Simulation summary

compound	symmetry	system	theory	remark	result	lab value
ordered EuHf$_{0.5}$Ti$_{0.5}$O$_{3}$	No. 225	-	PBE+U	-	unit cell dimension a 8.076 Å	-
monoclinic NaOH	No. 11	+2% (001) biaxial strain	r2SCAN	doubtful	orientationally averaged effective hole mass (harmonic average) 1.516 m_0	-
Sn$_{3}$SeS$_{5}$	-	two-dimensional structure	HSE06@PBE	-	calculated band-gap energy 2.18 eV	-
monoclinic Li$_{2}$MnO$_{3}$	-	-	PBE+U	-	calculated smallest valence-to-conduction band gap at the same k-point 2.884 eV	optical gap 2.03 eV (roughly, at an unstated temperature, from the optical absorption edge)
BaCrSb2	I4/mmm	+2.4% uniaxial strain along [100]	PBE	-	total magnetic moment per atom 0.00 μB/atom	-
wurtzite GaN	P63mc	-	PBE	-	average volume per atom 11.8 Å³/atom	volume 11.52 Å³/atom (diffraction)
ordered Si$_{0.5}$Ge$_{0.5}$	No. 51	+1.2% uniaxial strain parallel to [001]	PBE	-	unit cell dimension a 3.945 Å; b-axis lattice constant 3.950 Å; c-axis lattice parameter 5.664 Å; density 3.790 g/cm^3; ⟨d$_{NN}$⟩ 2.409 Å; minimum distance from Ge to its nearest neighbors 2.429 Å	-
CaGaGeH	No. 156	-	r2SCAN	-	average volume per atom 17.6 Å³/atom	volume 17.90 Å³/atom (diffraction)
LaYCu$_{2}$Sb$_{4}$	No. 99	+2.4% uniaxial strain parallel to [100]	r2SCAN	-	c-axis lattice parameter 10.17 Å; density 7.232 g/cm^3; ⟨d$_{NN}$⟩ 2.906 Å; minimum distance from Y to its nearest neighbors 3.223 Å; longest Y bond length in the first coordination shell 3.308 Å; average strain perpendicular to the loading direction -0.841 %	-
praseodymium orthoferrite (PrFeO$_{3}$)	-	-	PBE+U	-	average volume per atom 12.3 Å³/atom	volume 11.90 Å³/atom (diffraction)
Pt$_{3}$Cu	No. 47	P = 7.5 GPa	PBEsol	-	calculated band-gap energy 0.00 eV	-
La$_{2}$Y$_{2}$Lu$_{2}$O$_{9}$	No. 156	+2.4% axial strain along [0001] at fixed cross-section	r2SCAN	-	⟨d$_{NN}$⟩ 2.312 Å; minimum distance from La to its nearest neighbors 2.277 Å; longest La bond length in the first coordination shell 2.731 Å	-
Cd$_{5}$ZnO$_{6}$	No. 164	-	PBEsol	-	average volume per atom 12.4 Å³/atom	-
WC-type MoP	-	P = 2.5 GPa	LDA	-	wavenumber of the lowest-lying optical phonon at the Brillouin zone centre (negative if imaginary) 425.5 1/cm	-
cubic SrTiO$_{3}$	No. 221	+2% biaxial (001) strain at constant perpendicular cell length	PBE	doubtful	orientationally averaged effective hole mass (harmonic average) 1.228 m_0	-
Ru$_{2}$AlO$_{4}$	No. 227	-	PBEsol	-	largest local spin magnetic moment μ$_{spin}$ 0.386 μ_B	-
zincblende ZnTe	-	-	revPBE+D3(BJ)	-	modulus of rigidity (Hill average) 22.22 GPa; Hill-averaged Young's modulus 58.25 GPa; single-crystal elastic constant C11 69.61 GPa; single-crystal elastic constant C12 42.11 GPa; single-crystal elastic constant C44 30.65 GPa	shear modulus 23.5 GPa, Young's modulus 60 GPa (polycrystal, 298 K), C11 71.3 GPa (cubic), C12 40.7 GPa (300 K), C44 31.2 GPa (300 K)
Cr$_{2}$GeO$_{4}$F$_{2}$	No. 62	-	vdW-DF-C09	not the ground state	total magnetic moment per atom 0.67 μB/atom	-
ordered Zr$_{0.5}$Hf$_{0.25}$Ti$_{0.25}$O$_{2}$	No. 71	+1.6% (001) biaxial strain	PBEsol	-	calculated band-gap energy 2.46 eV	-
SiSe$_{2}$	No. 5	-	r2SCAN	-	calculated band-gap energy 1.77 eV	SiSe2 (phase not stated): band gap 2.4 eV
VW$_{3}$CN$_{3}$	No. 8	-	PBEsol	-	near-Fermi-level density of states (DOS, window half-width ≈ 0.2 eV) 0.422 states/eV per atom	-
La$_{3}$In	No. 194	-3.6% (10$\bar{1}$0) biaxial strain	vdW-DF	-	calculated band-gap energy 0.00 eV	unstrained La3In (Pm-3m): band gap 0 eV (a metal, no gap)
BiSbSeTe$_{2}$	-	two-dimensional structure, uniaxial strain of +4.5% in the sheet plane, transverse to the shortest primitive vector	r2SCAN	-	electron affinity χ 4.82 eV	-
Co$_{2}$PtPd	No. 99	-3.6% biaxial (110) strain at constant perpendicular cell length	SevenNet-l3i5 (machine-learned potential)	-	⟨σ$_{∥}$⟩ (tension positive) -16.32 GPa	-